{"formula": "Ni5Mn", "sg": "Cmmm, No. 65", "xc": "MEAM (force field)", "isotropic shear modulus μ (Hill approximation) [GPa]": 78.49, "Hill-averaged Young's modulus [GPa]": 205.7, "ν_H": 0.310, "longitudinal sound velocity v_l (polycrystalline) [km s⁻¹]": 5.752, "speed of sound (shear waves, polycrystal) [km s⁻¹]": 3.015, "Debye temperature Θ_D from the average sound velocity [K]": 449.2}
{"formula": "Sr3Mg2CoO6", "sg": "C2", "xc": "MACE-MPA-0 (machine-learned potential)", "isotropic shear modulus μ (Hill approximation) [GPa]": 32.04, "Hill-averaged Young's modulus [GPa]": 85.01, "maximum phonon frequency at Γ (simulation cell) [cm-1]": 587.8, "energy relative to the composition-weighted average of SrMgO2 and SrCoO2 in their P3121 forms [meV per atom]": 12.63, "ν_H": 0.327, "longitudinal sound velocity v_l (polycrystalline) [km s⁻¹]": 5.513}
{"formula": "Ga3Cs3SbAs2H3", "sg": "R3, No. 146", "xc": "PBE0-1/3", "isotropic shear modulus μ (Hill approximation) [GPa]": 20.99, "Hill-averaged Young's modulus [GPa]": 51.74, "maximum phonon frequency at Γ (simulation cell) [cm-1]": 1668, "energy relative to the composition-weighted average of CsGaSbH and CsGaAsH in their P3m1 forms [meV per atom]": 1.809, "ν_H": 0.232, "longitudinal sound velocity v_l (polycrystalline) [km s⁻¹]": 3.557}
{"formula": "Mo6CuAg", "sg": "Pm-3", "xc": "PET-OMat-S (machine-learned potential)", "isotropic shear modulus μ (Hill approximation) [GPa]": 37.91, "Hill-averaged Young's modulus [GPa]": 106.9, "elastic stiffness c11 [GPa]": 305.2, "elastic stiffness c12 [GPa]": 143.7, "elastic stiffness c44 [GPa]": 21.60, "ν_H": 0.410}
{"formula": "Bi3LaSc4O12", "sg": "P1, No. 1", "xc": "r²SCAN", "isotropic shear modulus μ (Hill approximation) [GPa]": 64.99, "Hill-averaged Young's modulus [GPa]": 162.9, "maximum phonon frequency at Γ (simulation cell) [cm-1]": 682.6, "energy relative to the composition-weighted average of ScBiO3 and ScLaO3 in their Cc forms [meV per atom]": 5.925, "ν_H": 0.253, "longitudinal sound velocity v_l (polycrystalline) [km s⁻¹]": 5.337}
{"formula": "ZnCdLi2As2", "sg": "R3m, No. 160", "xc": "PET-MAD-S 1.6 (machine-learned potential)", "isotropic shear modulus μ (Hill approximation) [GPa]": 38.05, "Hill-averaged Young's modulus [GPa]": 92.51, "elastic stiffness c11 [GPa]": 106.3, "elastic stiffness c12 [GPa]": 27.99, "elastic stiffness c13 [GPa]": 26.07, "elastic stiffness c33 [GPa]": 115.2}
{"formula": "Hg4SSe2Te", "sg": "R3m", "xc": "PET-OMat-S (machine-learned potential)", "isotropic shear modulus μ (Hill approximation) [GPa]": 13.74, "Hill-averaged Young's modulus [GPa]": 36.92, "elastic stiffness c11 [GPa]": 60.96, "elastic stiffness c12 [GPa]": 27.66, "elastic stiffness c13 [GPa]": 27.30, "elastic stiffness c33 [GPa]": 67.95}
{"formula": "GaAgSO5", "sg": "C2/c, No. 15", "xc": "MACE-MPA-0 (machine-learned potential)", "isotropic shear modulus μ (Hill approximation) [GPa]": 21.96, "Hill-averaged Young's modulus [GPa]": 59.58, "ν_H": 0.357, "longitudinal sound velocity v_l (polycrystalline) [km s⁻¹]": 4.523, "speed of sound (shear waves, polycrystal) [km s⁻¹]": 2.135, "Debye temperature Θ_D from the average sound velocity [K]": 308.4}
{"formula": "In2Ga2TeS5", "sg": "Cm", "xc": "MACE-MPA-0+D3(BJ) (machine-learned potential)", "isotropic shear modulus μ (Hill approximation) [GPa]": 18.27, "Hill-averaged Young's modulus [GPa]": 46.55, "maximum phonon frequency at Γ (simulation cell) [cm-1]": 359.3, "energy relative to the composition-weighted average of InGaS3 and InGaTe3 in their Cmc21 forms [meV per atom]": 26.76, "ν_H": 0.274}
{"formula": "AsPTe3", "sg": "P2/m", "xc": "PBEsol+D3", "isotropic shear modulus μ (Hill approximation) [GPa]": 29.36, "Hill-averaged Young's modulus [GPa]": 73.48, "maximum phonon frequency at Γ (simulation cell) [cm-1]": 265.8, "ν_H": 0.252}
{"formula": "CdNa2OTe", "sg": "P4/mmm, No. 123", "xc": "vdW-DF2", "isotropic shear modulus μ (Hill approximation) [GPa]": 22.42, "Hill-averaged Young's modulus [GPa]": 56.92, "elastic stiffness c11 [GPa]": 67.53, "elastic stiffness c12 [GPa]": 17.30, "elastic stiffness c13 [GPa]": 31.45, "elastic stiffness c33 [GPa]": 80.64}
{"formula": "CoFe2Rh6Zr3", "sg": "C2/m, No. 12", "xc": "r²SCAN", "remark": "not the ground state; doubtful", "isotropic shear modulus μ (Hill approximation) [GPa]": 74.88, "Hill-averaged Young's modulus [GPa]": 198.7, "ν_H": 0.327, "longitudinal sound velocity v_l (polycrystalline) [km s⁻¹]": 5.485, "speed of sound (shear waves, polycrystal) [km s⁻¹]": 2.783, "Debye temperature Θ_D from the average sound velocity [K]": 374.9}
{"formula": "Nb4TaN5", "sg": "P-6m2, No. 187", "xc": "PET-MAD-S 1.6 (machine-learned potential)", "isotropic shear modulus μ (Hill approximation) [GPa]": 205.7, "Hill-averaged Young's modulus [GPa]": 491.8, "elastic stiffness c11 [GPa]": 510.2, "elastic stiffness c12 [GPa]": 140.8, "elastic stiffness c13 [GPa]": 113.8, "elastic stiffness c33 [GPa]": 676.4}
{"formula": "CdGaAsSe", "sg": "R3m", "xc": "PET-OMat-S (machine-learned potential)", "isotropic shear modulus μ (Hill approximation) [GPa]": 24.61, "Hill-averaged Young's modulus [GPa]": 63.32, "elastic stiffness c11 [GPa]": 82.62, "elastic stiffness c12 [GPa]": 30.36, "elastic stiffness c13 [GPa]": 29.41, "elastic stiffness c33 [GPa]": 103.2}
{"formula": "HgAg2GeTeS3", "sg": "Cm, No. 8", "xc": "MACE-MPA-0 (machine-learned potential)", "isotropic shear modulus μ (Hill approximation) [GPa]": 11.68, "Hill-averaged Young's modulus [GPa]": 31.74, "maximum phonon frequency at Γ (simulation cell) [cm-1]": 311.2, "energy relative to the composition-weighted average of Ag2HgGeS4 and Ag2HgGeTe4 in their I-42m forms [meV per atom]": 10.10, "ν_H": 0.359, "longitudinal sound velocity v_l (polycrystalline) [km s⁻¹]": 3.059}
{"formula": "CuInSe2 (copper indium selenide)", "sg": "P3m1, No. 156", "xc": "DFT-LDA", "isotropic shear modulus μ (Hill approximation) [GPa]": 19.89, "Hill-averaged Young's modulus [GPa]": 54.12, "elastic stiffness c11 [GPa]": 96.19, "elastic stiffness c12 [GPa]": 55.82, "elastic stiffness c13 [GPa]": 39.66, "elastic stiffness c33 [GPa]": 120.5, "experiment": "CuInSe2 (I-42d): shear modulus = 21.81 GPa (polycrystal, 295 K, from pulse-echo speeds of sound), Young's modulus = 58.94 GPa (polycrystal, 295 K, from pulse-echo speeds of sound)"}